Simulation summary

| Crystal | Space group | System | Theory | Remark | Result | expt. |
|---|---|---|---|---|---|---|
| HfRu2Si2 | I4/mmm | - | r2SCAN-L | - | electronic density of states near the Fermi level (within about 0.2 eV) 0.325 states/eV per atom | - |
| Ba2MgF6 | P-3m1 | (10-10) surface, 14.9 Å film | HSE12+SOC | - | E_vac − E_VBM 7.69 eV | - |
| BaPdSn | P213 | (001) surface, 10.6 Å film | HSE06 hybrid DFT | - | WF 3.29 eV | - |
| I3Y2 | C2/m, #12 | - | HSEsol | - | calculated largest spacing between adjacent energy levels near the Fermi level 0.914 eV; calculated energy gap between occupied and unoccupied states 0.914 eV | - |
| Al2C2TaTi3 | P3m1, #156 | B_{C} defect (next to 6 Ti), 12.5% B-doped | SG4 | - | electronic density of states near the Fermi level (within about 0.4 eV) 0.402 states/eV per atom | - |
| Sc6Zr2Ag | - | (10-10) film, about 15 Å thick (on the ordered crystal's own axes) | r2SCAN meta-GGA | - | WF 3.65 eV | - |
| Fe11Si5 | Pm-3m, #221 | Sb_{Si} defect (site 2 of 3), 1/10 substitution | HSE06 hybrid DFT | doubtful: the average over energy may be far from the value at the Fermi level itself, and can even change the other way | spin polarisation near the Fermi level -40.12 % | - |
| Ni3Sn | I4/mmm, #139 | - | r2SCAN meta-GGA | - | volume per atom 12.6 Å^3/atom | Ni3Sn (Fm-3m): volume 13.37 Å³/atom (diffraction) |
| BaCu2GeS4 | P3121, #152 | V_{Cu}^{×} defect, supercell of 24 atoms | HSE06 hybrid DFT | - | calculated energy gap between occupied and unoccupied states 0.000 eV | - |
| CoCuSn6(10-10) | R-3, #148 | 8.8 Å thick | DFT (PBEsol) | - | surface energy γ 0.69 J/m² | - |
| SrMg6Au4 | P-6m2 | neutral Au vacancy (9-fold site), 33-atom cell | r2SCAN+SOC | - | electronic density of states near the Fermi level (within about 0.4 eV) 0.403 states/eV per atom | - |
| Ba8PPd3 | R-3m, #166 | V_{Pd}^{×} defect, supercell of 24 atoms | r2SCAN meta-GGA | - | mean radial shift ⟨Δr⟩ of the defect's first neighbours (negative if inward) 0.105 Å; largest displacement magnitude among host-lattice atoms 0.108 Å | - |
| CdHgS2 | - | (100)-oriented film, parent-cubic {110} orientation, thickness of about 10 Å, with replacement of the outermost sulfur by tellurium | DFT (PBEsol) | - | nearest-neighbor distance averaged over all atoms 2.536 Å; geometric thickness (center to center of the outermost atoms) 9.456 Å; distance from a substituent to the closest unsubstituted atom of the slab 2.711 Å | - |
| Pb7S2Te5 | P-1, #2 | Sb_{Pb} defect (next to 6 Te), 1/14 substitution | optB88-vdW | doubtful: it includes the strain energy of another functional's geometry | substitution energy 1.27 eV | - |
| F3HMgRb2 | - | (100)-oriented film, ~10 Å thick ({100} of the parent tetragonal lattice) | DFT (PBEsol) | - | electron affinity χ 0.78 eV | - |
| TiSi | Cmmm | (100) surface, 9.0 Å film | r2SCAN+rVV10 | - | WF 3.98 eV | - |
| Ca2InPd | P4/mmm, #123 | - | mBEEF | - | electronic density of states near the Fermi level (within about 0.4 eV) 0.508 states/eV per atom | - |
| MgLaNi2As2 | C2/m | Cd substituting for Mg, 1 in 4 | PBEsol+DMFT | - | maximum dynamically screened moment of a d shell in the paramagnetic state 0.085 μB; largest instantaneous d-shell moment m_inst 0.945 μB | - |
| ClNb4S12Se11Sn8 | P3m1, #156 | - | r2SCAN+D3(BJ) | - | electronic density of states near the Fermi level (within about 0.4 eV) 0.204 states/eV per atom | - |
| ScCu3Ga2 | P63/mmc | (10-10) surface, 3.6 Å film | HISS | - | calculated E_gap 0.00 eV | - |
| SnGe4 | I41/a | In substituting for Sn, 1 in 6 | LDA+SOC | doubtful: it includes the strain energy of another functional's geometry | substitution energy 0.30 eV | - |
| BaLaTe2 | R3m, #160 | Eu_{Ba} defect, 1/7 substitution | MACE-MPA-0 (machine-learned potential) | - | substitution energy 0.34 eV | - |
| F6Hg2Nb | P-31m, #162 | - | HSE06 hybrid DFT | - | electronic density of states near the Fermi level (within about 0.4 eV) 0.079 states/eV per atom | - |
| ZrTiI5Br | Cm | - | r2SCAN+D3(BJ) | doubtful: the k-mesh, or the interpolation on it, may be too coarse | largest atomic spin magnetic moment 0.852 μB | - |